Calculated properties

| compound | space group | system | method | calculated lowest direct band-gap energy E_dir [eV] | expt. |
|---|---|---|---|---|---|
| ordered Sn0.5Si0.5O2 | Ima2 | - | HSE06@PBE | 4.359 | - |
| Pb2HfZrO6 | P4/mmm | - | HSEsol | 3.422 | - |
| In4YSc3N8 | P3m1 | biaxial ε∥ = -2%, (11-20) plane | DFT (PBEsol) | 0.887 | - |
| gamma-gallium selenide | - | +1.5% biaxial strain parallel to (0001), zero out-of-plane strain | PBEsol0 | 1.693 | unstrained GaSe (R3m): band gap = 2.0 eV |
| potassium bromide | Fm-3m | in the KI lattice | DFT (PBE) | 3.918 | unstrained KBr (rock salt, Fm-3m): band gap = 7.4 eV (mostly low-temperature values) |
| molybdenum disulfide | - | 2D slab | hybrid DFT (HSE06) | 2.316 | - |
| wurtzite gallium phosphide | P63mc | - | GW (G0W0 from LDA) | 1.953 | GaP (wurtzite, P63mc): band gap = 2.13 eV (nanostructure, 4 K) |
| rhombohedral BaTiO3 | R3m | - | RPBE | 3.366 | BaTiO3 (tetragonal, P4mm): smallest direct gap = 3.05 eV (single crystal, 298 K, from k^2 extrapolation, optical absorption edge) |
| ScIn2GaN4 | P3m1 | biaxial ε∥ = -2.4%, (0001) plane | GLLB-SC | 1.727 | - |
| beta-magnesium chloride | - | - | GW (G0W0 from PBE) | 8.114 | MgCl2 (R-3m): band gap = 9.2 eV |
| ordered AlSe0.25S0.75 | Pm | - | HSE06@PBE | 2.648 | - |
| ordered CdSe0.375Te0.625 | Pm | uniaxially strained by -2.4% along [010] | HSE03 | 0.847 | - |
| ScLuBiAlO6 | R3 | on the lattice of ScGaBiAlO6 | WC | 2.430 | - |
| sodium metasilicate | Cmc21 | biaxial ε∥ = +2%, (010) plane | HSE06@PBE | 5.871 | - |
| CsCl-type silver iodide | Pm-3m | - | DFT (r2SCAN) | 1.134 | AgI (P63mc): band gap = 2.8 eV |
| Ag3AsSe3 | R3c | biaxial ε∥ = +1.5%, (0001) plane | DFT (PBEsol) | 0.818 | - |